## wurtzite cadmium telluride (space group P6<sub>3</sub>mc), pressurized to 6 GPa
HSE06@PBE results
calculated band-gap energy: 1.77 eV
experiment: CdTe (P63mc): band gap = 1.47 eV (film, UV-Vis absorption)

## body-centered cubic sodium, pressurized to 2 GPa
PET-OMAD-S (machine-learned potential) results
G<sub>H</sub>: 3.49 GPa
E<sub>VRH</sub>: 9.72 GPa
C11: 15.88 GPa
C12: 14.21 GPa
C44: 8.07 GPa
ν<sub>VRH</sub>: 0.390
experiment: Na (Im-3m) at ambient pressure: shear modulus = 2.53 GPa, C44 = 4.19 GPa (single crystal, 299 K, adiabatic); Na (bcc, Im-3m) at ambient pressure: Young's modulus = 6.8 GPa, C11 = 7.69 GPa (single crystal, 299 K, adiabatic), C12 = 6.1 GPa (single crystal, 298 K), Poisson's ratio = 0.34 (298 K)

## tetragonal GaAl<sub>2</sub>PAs<sub>2</sub> (space group I-4m2)
DFT-PBEsol results
static k value: 12.4

## AlB2-type niobium diboride (space group P6/mmm), uniaxial strain ∥ [0001]: +0.5%
DFT (LDA) results
electronic DOS in a window of about ±0.2 eV centered on the Fermi energy: 0.336 states/eV per atom
avg. Fermi velocity v<sub>F</sub>: 8.280 10⁵ m/s

## LaCu2 (space group P6/mmm), +2.4% uniaxial strain along [0001]
DFT-PBEsol results
phonon-limited in-plane resistivity ρ<sub>ab</sub> at room temperature: 14.77 micro-ohm cm
phonon-induced electrical resistivity in the c direction at room temperature: 26.24 micro-ohm cm
electron-phonon coupling constant λ: 0.404
electronic MFP λ<sub>e</sub> (T = 300 K): 6.719 nm

## trigonal CaMg<sub>2</sub>As<sub>2</sub> (space group P-3m1), +1.5% (0001) biaxial strain
DFT-PBEsol results
remark: without LO-TO splitting
highest-frequency Γ mode without LO–TO splitting: 270 cm-1

## rock-salt LaS (space group Fm-3m), -1% biaxial strain in the (001) plane
DFT-r2SCAN results
atomic volume: 25.1 Å3/atom
experiment: unstrained LaS (Fm-3m): volume = 25.08 Å³/atom (diffraction)

## CsK3Cl4 (space group Pm-3m)
DFT-PBEsol results
formation energy: -1.96 eV per atom